First-principles data

Task: estimate the a hybrid's calculation of manganese's light (HSE06 ΔSCF on r²SCAN+U's structure, scaled to measurement) result for In2Ca3Cl8 (space group C2/m).
Answer: Mn²⁺ emission energy 1.954 eV